- SrZr2Pt2 [I4/mmm]: r2SCAN a-axis lattice constant 4.688 Å, cell length c 10.83 Å, theoretical density 9.211 g/cm3, average distance from each atom to its closest neighbor 2.878 Å
- Al5As3Se3 [Pmm2]: r2SCAN a-axis lattice constant 3.952 Å, cell length b 11.84 Å, cell length c 5.661 Å, theoretical density 3.738 g/cm3, average distance from each atom to its closest neighbor 2.402 Å
- ordered Mg₀.₅Zn₀.₅O [I4₁/amd, No. 141]: r2SCAN a-axis lattice constant 4.228 Å, cell length c 8.517 Å, theoretical density 5.309 g/cm3, average distance from each atom to its closest neighbor 2.096 Å, minimum distance from Mg to its nearest neighbors 2.090 Å, largest Mg–ligand distance in the first coordination shell 2.114 Å
- Al₃BP₃Sb [P3m1, No. 156], P = 4 GPa: PBEsol a-axis lattice constant 3.710 Å, cell length c 12.77 Å, theoretical density 3.343 g/cm3, average distance from each atom to its closest neighbor 2.274 Å, minimum distance from P to its nearest neighbors 2.202 Å, largest P–ligand distance in the first coordination shell 2.348 Å
- Hg₄SSeTe₂ [I-42m, No. 121], uniaxial strain ∥ [110]: -2.4%: r2SCAN a-axis lattice constant 6.252 Å, cell length c 12.81 Å, theoretical density 7.756 g/cm3, average distance from each atom to its closest neighbor 2.662 Å, minimum distance from Hg to its nearest neighbors 2.592 Å, largest Hg–ligand distance in the first coordination shell 2.813 Å
- AgZnSbO4 [I-4]: r2SCAN a-axis lattice constant 5.338 Å, cell length c 8.203 Å, theoretical density 5.101 g/cm3, average distance from each atom to its closest neighbor 1.964 Å
- SSeTe₄Zr₃ [P3m1, No. 156], +1% (0001) biaxial strain: r2SCAN+rVV10 a-axis lattice constant 3.937 Å, cell length c 19.54 Å, theoretical density 5.667 g/cm3, average distance from each atom to its closest neighbor 2.789 Å, minimum distance from S to its nearest neighbors 2.584 Å, largest S–ligand distance in the first coordination shell 2.584 Å
- Mg2CdS2Se [Cmc21]: r2SCAN a-axis lattice constant 12.42 Å, cell length b 7.137 Å, cell length c 6.667 Å, theoretical density 3.417 g/cm3, average distance from each atom to its closest neighbor 2.487 Å
- C₂Mg [P4₂/mnm, No. 136]: r2SCAN a-axis lattice constant 3.936 Å, cell length c 4.935 Å, theoretical density 2.099 g/cm3, average distance from each atom to its closest neighbor 1.550 Å, minimum distance from C to its nearest neighbors 1.245 Å, largest C–ligand distance in the first coordination shell 1.245 Å; vs experimental value: a = 3.934, c = 5.021 Å (powder, diffraction), density = 2.1 g/cm³ (tetragonal)
- Ga₅InP₅Sb [P3m1, No. 156]: r2SCAN a-axis lattice constant 3.973 Å, cell length c 19.74 Å, theoretical density 4.554 g/cm3, average distance from each atom to its closest neighbor 2.400 Å, minimum distance from In to its nearest neighbors 2.493 Å, largest In–ligand distance in the first coordination shell 2.557 Å
- zeta′-Au₅Sn, uniaxial strain ∥ [0001]: +1.5%: r2SCAN a-axis lattice constant 5.103 Å, cell length c 14.74 Å, theoretical density 16.54 g/cm3, average distance from each atom to its closest neighbor 2.927 Å, minimum distance from Sn to its nearest neighbors 2.946 Å, largest Sn–ligand distance in the first coordination shell 2.994 Å; vs experimental value: unstrained Au5Sn (ζ', hcp, R32): density = 17.08 g/cm³; unstrained Au5Sn (R32): a = 5.092, c = 14.333 Å (diffraction)
- CsMgSbBr6 [P312], at 6 GPa: r2SCAN a-axis lattice constant 6.990 Å, cell length c 6.518 Å, theoretical density 4.567 g/cm3, average distance from each atom to its closest neighbor 2.692 Å, minimum distance from Sb to its nearest neighbors 2.747 Å, largest Sb–ligand distance in the first coordination shell 2.747 Å
- HgTe₃Zn₂ [P3m1, No. 156]: HSE06 a-axis lattice constant 4.444 Å, cell length c 10.90 Å, theoretical density 6.361 g/cm3, average distance from each atom to its closest neighbor 2.688 Å
- BrSbSe [R3m, No. 160]: rev-vdW-DF2 a-axis lattice constant 4.031 Å, cell length c 19.39 Å, theoretical density 5.122 g/cm3, average distance from each atom to its closest neighbor 2.873 Å; vs experimental value: BrSbSe (Pnma): density = 5.57 g/cm³ (298 K, X-ray)
- OsTlOCl4 [C2/m], +3% biaxial strain in the (100) plane: r2SCAN+rVV10 a-axis lattice constant 11.62 Å, cell length b 3.793 Å, cell length c 7.516 Å, theoretical density 5.911 g/cm3, average distance from each atom to its closest neighbor 2.332 Å, minimum distance from Os to its nearest neighbors 1.896 Å
- Cd₄Hg₂S₃Se₂Te [C2, No. 5], P = 4 GPa: HSE06 a-axis lattice constant 5.979 Å, cell length b 17.79 Å, cell length c 5.974 Å, theoretical density 6.443 g/cm3, average distance from each atom to its closest neighbor 2.542 Å, minimum distance from Cd to its nearest neighbors 2.502 Å
- CoMgZr [Cmcm, No. 63], P = 3 GPa: r2SCAN a-axis lattice constant 3.131 Å, cell length b 17.02 Å, cell length c 3.987 Å, theoretical density 5.453 g/cm3, average distance from each atom to its closest neighbor 2.573 Å, minimum distance from Mg to its nearest neighbors 2.569 Å
- Ga₂Se₅ [I4/m, No. 87]: r2SCAN a-axis lattice constant 7.415 Å, cell length c 6.453 Å, theoretical density 5.002 g/cm3, average distance from each atom to its closest neighbor 2.468 Å, mean nearest-neighbour (NN) distance of gallium for a coordination number of 4 2.434 Å
- ordered Si₀.₅Sn₀.₅ [Imm2, No. 44], P = 1 GPa: r2SCAN a-axis lattice constant 4.229 Å, cell length b 7.313 Å, cell length c 7.277 Å, theoretical density 4.332 g/cm3, average distance from each atom to its closest neighbor 2.470 Å, minimum distance from Si to its nearest neighbors 2.361 Å
- Cd2ZnSe3 [I-4m2], at 1.5 GPa: r2SCAN a-axis lattice constant 4.171 Å, cell length c 17.98 Å, theoretical density 5.598 g/cm3, average distance from each atom to its closest neighbor 2.542 Å, minimum distance from Se to its nearest neighbors 2.462 Å, largest Se–ligand distance in the first coordination shell 2.626 Å
- P₄SnTl₂Zn [I-42m, No. 121]: r2SCAN a-axis lattice constant 5.830 Å, cell length c 11.75 Å, theoretical density 5.959 g/cm3, average distance from each atom to its closest neighbor 2.466 Å
- CN₂Nb₂Ta [Amm2, No. 38]: r2SCAN a-axis lattice constant 2.862 Å, cell length b 8.940 Å, cell length c 5.171 Å, theoretical density 10.21 g/cm3, average distance from each atom to its closest neighbor 2.229 Å
- Sc3BiSeTe5 [Cm], -2% biaxial strain in the (100) plane: r2SCAN+rVV10 a-axis lattice constant 20.82 Å, cell length b 4.030 Å, cell length c 7.068 Å, theoretical density 5.975 g/cm3, average distance from each atom to its closest neighbor 2.856 Å, minimum distance from Se to its nearest neighbors 2.846 Å
- MgNa₂Se₄Sn [I-4, No. 82], P = 1 GPa: r2SCAN a-axis lattice constant 6.890 Å, cell length c 9.383 Å, theoretical density 3.764 g/cm3, average distance from each atom to its closest neighbor 2.621 Å, minimum distance from Sn to its nearest neighbors 2.526 Å, largest Sn–ligand distance in the first coordination shell 2.526 Å
- alpha-O₂Te [P4₁2₁2, No. 92]: r2SCAN a-axis lattice constant 4.845 Å, cell length c 7.703 Å, theoretical density 5.863 g/cm3, average distance from each atom to its closest neighbor 1.885 Å, minimum distance from O to its nearest neighbors 1.885 Å, largest O–ligand distance in the first coordination shell 2.126 Å; vs experimental value: a = 4.81, c = 7.613 Å (paratellurite, tetragonal), density = 5990 kg/m³ (tetragonal 422)
- ordered Cd₀.₅Zn₀.₅S [P3m1, No. 156], +1% (0001) biaxial strain: r2SCAN a-axis lattice constant 4.005 Å, cell length c 6.533 Å, theoretical density 4.428 g/cm3, average distance from each atom to its closest neighbor 2.394 Å, minimum distance from Zn to its nearest neighbors 2.328 Å, largest Zn–ligand distance in the first coordination shell 2.412 Å
- AgBr₆Fr₂Mo [Fm-3m, No. 225]: HSE06 a-axis lattice constant 11.05 Å, theoretical density 5.557 g/cm3, average distance from each atom to its closest neighbor 2.904 Å
- Mo₃Sb₂V₃ [R32, No. 155]: r2SCAN a-axis lattice constant 7.066 Å, cell length c 8.635 Å, theoretical density 9.129 g/cm3, average distance from each atom to its closest neighbor 2.561 Å
- Au₃Sc₄Tl [R-3m, No. 166], P = 3 GPa: r2SCAN a-axis lattice constant 4.814 Å, cell length c 23.52 Å, theoretical density 10.29 g/cm3, average distance from each atom to its closest neighbor 2.880 Å, average Tl-site bond length (14 nearest neighbors) 3.146 Å
- Ag₃Mg₂Sc [P4/mmm, No. 123]: r2SCAN a-axis lattice constant 3.318 Å, cell length c 10.19 Å, theoretical density 6.173 g/cm3, average distance from each atom to its closest neighbor 2.881 Å, mean nearest-neighbour (NN) distance of magnesium for a coordination number of 14 3.073 Å
- AlHf₄N₄ [I4/m, No. 87]: r2SCAN a-axis lattice constant 6.996 Å, cell length c 4.509 Å, theoretical density 11.99 g/cm3, average distance from each atom to its closest neighbor 2.158 Å, minimum distance from Al to its nearest neighbors 2.133 Å, largest Al–ligand distance in the first coordination shell 2.133 Å
- Cd₃Se₃TeZn [P3m1, No. 156]: r2SCAN a-axis lattice constant 4.331 Å, cell length c 14.18 Å, theoretical density 5.530 g/cm3, average distance from each atom to its closest neighbor 2.607 Å